Compound & Space group & Case & expt. & Theory & V/N [Å³/atom] \\
\hline
Lu5Co2In4 & Pbam & - & - & GGA-PBE & 22 \\
cubic LaH$_2$ & - & +1.5% strain applied along the [001] axis & unstrained LaH2 (Fm-3m): volume 15.09 Å³/atom (diffraction) & GGA-PBE & 15 \\
RuNi & R$\bar{3}$m, no. 166 & biaxial ε$_∥$ = +2%, (0001) plane & - & GGA-PBE & 13 \\
Hf$_2$NbN$_3$ & I4/mmm, no. 139 & - & - & MACE-MPA-0 (machine-learned potential) & 12 \\
ZrTaSi & Pnma, no. 62 & - & - & GGA-PBEsol & 18 \\
Ga$_4$N$_3$As & P3m1, no. 156 & - & - & r²SCAN & 14 \\
HfS$_2$ & P4$_2$/nmc, no. 137 & - & - & GGA-PBE & 20 \\
ordered NiGe$_{0.5}$Si$_{0.5}$ & Pmn2$_1$, no. 31 & -1.5% strain applied along the [100] axis & - & PET-OMat-S (machine-learned potential) & 13 \\
MgZn$_2$O$_3$ & P2/m, no. 10 & - & - & SevenNet-0+D3(BJ) (machine-learned potential) & 10 \\
TiVCu3Cd3 & P4mm & - & - & GGA-PBEsol & 16 \\
Ga5AlSb6 & R3 & - & - & PET-OMat-S (machine-learned potential) & 30 \\
Ga$_2$NP & P$\bar{4}$m2, no. 115 & -1.2% strain applied along the [100] axis & - & PET-MAD-S 1.6 (machine-learned potential) & 15 \\